FeSi-type ZrSb by DFT (r2SCAN) => calculated energy gap 0.0 eV
monoclinic FeO [C2/m] by r2SCAN+U => mass per unit volume 5.78 g/cm3, energy above the lowest-energy combination of other phases 107 meV atom⁻¹; vs expt.: FeO (wüstite, NaCl type, Fm-3m): density = 5.7 g/cm³ (iron-deficient Fe1-xO)
tetragonal Cs<sub>5</sub>AuSe<sub>2</sub> [P4/nmm] by r2SCAN+rVV10 => calculated energy gap 1.8 eV
Li2RuP [P4/nmm] by the learned potential PET-MAD, at its own relaxed structure and not DFT's => volume after relaxation with a machine learning potential 18.17 A^3/atom, MLIP formation energy (MLIP-relaxed structures) -0.543 eV/atom, formation energy with respect to competing phases, with relaxations and energies from the same ML interatomic potential 144 meV atom⁻¹
hexagonal Ti<sub>5</sub>PtSb<sub>3</sub> [P6<sub>3</sub>/mcm] by DFT (r2SCAN) => magnetic moment 0.0 μB/atom
RbFeCl3 [Imm2] by DFT (PBE) => magnetic moment 0.0 μB/atom
tetragonal TiV<sub>8</sub> [I4/mmm] by DFT (PBE) => magnetic moment 0.0 μB/atom
GdZnPO [R-3m] by r2SCAN+rVV10 => maximum on-site magnetic moment 6.85 μ_B, saturation magnetization 0.00 T, energy of the lowest non-ferromagnetic order relative to the ferromagnetic state -5 meV per magnetic atom
RbMnF4 [R-3] by r2SCAN+U => volume 16 A^3/atom; vs expt.: RbMnF4 (P21/c): volume = 15.33 Å³/atom (293 K, diffraction)
rhombohedral WTeSe [R3m] by r2SCAN+D4 => heat of formation -0.3 eV/atom
monoclinic Au<sub>4</sub>In [P2<sub>1</sub>/m] by DFT (r2SCAN) => bulk modulus B 134 GPa
RbLuW2O8 [C2/c] by r2SCANh => calculated lowest direct bandgap 4.86 eV, calculated E<sub>gap</sub> with SO coupling 4.83 eV, mass per unit volume 8.04 g/cm3, energy above the lowest-energy combination of other phases -35 meV atom⁻¹
cubic FeCoP [F-43m], transition: Curie by PBE force theorem, Monte Carlo => force-theorem Curie point 645 K; vs expt.: FeCoP (Pnma): Curie temperature = 425 K
triclinic Sr<sub>3</sub>Mn<sub>3</sub>W<sub>2</sub>O<sub>12</sub> [P1] by r2SCAN+U => maximum on-site magnetic moment 4.23 μ_B, saturation magnetization 0.00 T, energy of the lowest non-ferromagnetic order relative to the ferromagnetic state -11 meV per magnetic atom
CsKTe3 [Pmmm] by DFT (PBE) => volume 42 A^3/atom
tetragonal CrTiSbO<sub>6</sub> [P4<sub>2</sub>nm] by r2SCAN+U => elastic shear modulus 115 GPa, Young's modulus (Y) 294 GPa